{"formula": "BeHgZn3S5", "sg": "Imm2", "xc": "GGA-PBEsol", "density [g/cm3]": 4.881, "avg. NN distance rNN [Å]": 2.288, "a [Å]": 3.754, "b-axis length [Å]": 3.754, "length of lattice vector c [Å]": 27.34, "average S-site bond length (4 nearest neighbors) [Å]": 2.327}
{"formula": "orthorhombic CdO6V2", "sg": "Amm2, no. 38", "case": "on the lattice of ZnV2O6", "xc": "GGA-PBEsol", "calculated Eg [eV]": 1.49}
{"formula": "trigonal S2Se2VZr", "sg": "P-3m1, no. 164", "xc": "r²SCAN+rVV10", "net magnetic moment μ [μ_B/atom]": 0.18}
{"formula": "PtTa2S4Se2", "sg": "C2/m", "case": "-1.2% uniaxial strain along [010]", "xc": "r²SCAN+D3(BJ)", "DOS within ~0.2 eV of EF [states/eV per atom]": 0.142, "elastic strain energy [meV/atom]": 1.703, "uniaxial tensile stress (negative in compression) [GPa]": -2.155}
{"formula": "CoSi2", "sg": "C2/m", "xc": "PET-OMat-S (machine-learned potential)", "formation energy per atom [eV atom⁻¹]": -0.36, "expt.": "CoSi2 (Fm-3m): formation enthalpy = -24.6 kcal/mol (298 K)"}
{"formula": "orthorhombic GaTe2Tl", "sg": "Ama2, no. 40", "case": "on the lattice of CsGaTe2", "xc": "HSE", "calculated Eg [eV]": 1.52, "expt.": "unstrained GaTe2Tl (I4/mcm): band gap = 0.84 eV (thermal gap from electrical transport)"}
{"formula": "triclinic C9H5N", "sg": "P-1, no. 2", "case": "at 0.5 GPa", "xc": "HSE06+D3(BJ)", "calculated Eg [eV]": 3.78}
{"formula": "orthorhombic Mo2ReTe8V", "sg": "Imm2, no. 44", "case": "-2% biaxial strain in the (010) plane", "xc": "evGW@r²SCAN", "calculated Eg [eV]": 1.00}
{"formula": "tetragonal Bi2BrClO8Sb4", "sg": "I4/mmm, no. 139", "xc": "AM05", "average electron effective mass [m0]": 0.29}
{"formula": "TiPtS2Te2", "sg": "P2/m", "xc": "r²SCAN+D3(BJ)", "DOS within ~0.2 eV of EF [states/eV per atom]": 0.246}
{"formula": "Cr2OSBr2", "sg": "Pmmn", "xc": "r²SCAN+rVV10", "volume [Å3/atom]": 20.2}
{"formula": "orthorhombic ordered Ta0.5Nb0.5Pd2", "sg": "Cmmm, no. 65", "case": "+2% biaxial strain in the (001) plane", "xc": "HSEsol", "volume [Å3/atom]": 15.8}
{"formula": "monoclinic CSi", "sg": "Cm, no. 8", "xc": "GGA-PBEsol", "calculated Eg [eV]": 0.00, "expt.": "CSi (4H, P63mc): band gap = 3.2 eV (scanning tunnelling spectroscopy)"}
{"formula": "Zn3PbTe4", "sg": "Pm-3m", "xc": "HSE", "calculated Eg [eV]": 0.00}
{"formula": "rhombohedral Br6MnTi", "sg": "R-3, no. 148", "xc": "TASK", "remark": "doubtful", "hole eff. mass (directional harmonic avg.) [m0]": 0.998}
{"formula": "γ-NOTa", "case": "+1.6% biaxial strain in the (100) plane", "xc": "HSE", "calculated Eg [eV]": 3.16, "expt.": "unstrained NOTa (C2/m): band gap = 2.03 eV (powder, optical)"}
{"formula": "cubic CO2", "sg": "Pa-3, no. 205", "xc": "HLE17", "remark": "doubtful", "hole eff. mass (directional harmonic avg.) [m0]": 6.904}
{"formula": "Na2CaHfTe4", "sg": "P2/m", "case": "+1% biaxial strain in the (010) plane", "xc": "GGA-PBEsol", "volume [Å3/atom]": 30.1}
{"formula": "tetragonal Cu2O2Sr", "sg": "I41/amd, no. 141", "case": "-2% biaxial strain in the (100) plane", "xc": "r²SCAN", "hole eff. mass (directional harmonic avg.) [m0]": 0.747, "elastic strain energy [meV/atom]": 7.405, "mean biaxial stress (tension positive) [GPa]": -3.962}
{"formula": "tetragonal O8PSc2V", "sg": "I-4m2, no. 119", "case": "at 3 GPa", "xc": "vdW-DF3-opt2", "hole eff. mass (directional harmonic avg.) [m0]": 4.945}
{"formula": "orthorhombic C3Hf4N", "sg": "Cmmm, no. 65", "xc": "LDA", "remark": "doubtful: it includes the strain energy of another functional's geometry", "formation energy per atom [eV atom⁻¹]": -1.36}
{"formula": "monoclinic CaO6V2", "sg": "C2/m, no. 12", "case": "-1.5% uniaxial strain along [010], other dimensions held", "xc": "r²SCAN", "avg. NN distance rNN [Å]": 1.777, "minimum distance from Ca to its nearest neighbors [Å]": 2.331, "distance from Ca to its farthest first-shell neighbor [Å]": 2.346}
{"formula": "monoclinic AgAl5NbW2", "sg": "C2, no. 5", "case": "-0.5% biaxial strain in the (100) plane", "xc": "GGA-PBEsol", "remark": "doubtful: it relaxed to a cell whose proportions differ from the given one's by over 8%", "volume [Å3/atom]": 15.7}
{"formula": "hexagonal CW", "sg": "P-6m2, no. 187", "case": "-1.5% biaxial strain in the (11-20) plane", "xc": "HSEsol", "calculated Eg [eV]": 0.00, "expt.": "unstrained CW (P-6m2): band gap = 0 eV (a metal, no gap)"}
{"formula": "Cs2InSb", "sg": "P21/m", "case": "-0.5% uniaxial strain along [010]", "xc": "revTPSS", "hole eff. mass (directional harmonic avg.) [m0]": 1.203}
{"formula": "tetragonal AlMo6Nb", "sg": "P4/mmm, no. 123", "case": "+4.5% biaxial strain in the (001) plane", "xc": "r²SCAN", "volume [Å3/atom]": 16.5}
{"formula": "hexagonal Ga5SiSr5", "sg": "P-6m2, no. 187", "xc": "PET-MAD-S 1.6 (machine-learned potential)", "elastic modulus C44 [GPa]": 25.18, "Hill-averaged Poisson ratio": 0.248, "longitudinal wave speed cL in a polycrystal [km s⁻¹]": 3.890, "transverse sound velocity vt of the polycrystalline aggregate [km s⁻¹]": 2.253, "Debye temperature derived from elastic moduli [K]": 249.3}
{"formula": "HfTa2Fe3", "sg": "P4/mmm", "xc": "OFR2", "DOS within ~0.2 eV of EF [states/eV per atom]": 0.674, "spin polarisation of the electronic states near the Fermi level [%]": 68.06, "largest on-site spin moment [μ_B]": 1.141}
{"formula": "tetragonal AuPdTa6", "sg": "P4/mmm, no. 123", "xc": "PET-OMAD-S (machine-learned potential)", "lowest optical phonon frequency at Γ (imaginary shown as negative) [cm^-1]": 29.00}
{"formula": "SrCa2MoN4", "sg": "Pmn21", "case": "at 8 GPa", "xc": "r²SCAN", "remark": "doubtful", "average electron effective mass [m0]": 1.62}
{"formula": "trigonal CMgMoNb", "sg": "P-3m1, no. 164", "xc": "PET-OMAD-S (machine-learned potential)", "lowest optical phonon frequency at Γ (imaginary shown as negative) [cm^-1]": 53.93}
{"formula": "Cu2Al9", "sg": "P21/c", "case": "+6.75% shear strain between [010] and [100]", "xc": "GAM", "calculated Eg [eV]": 0.00}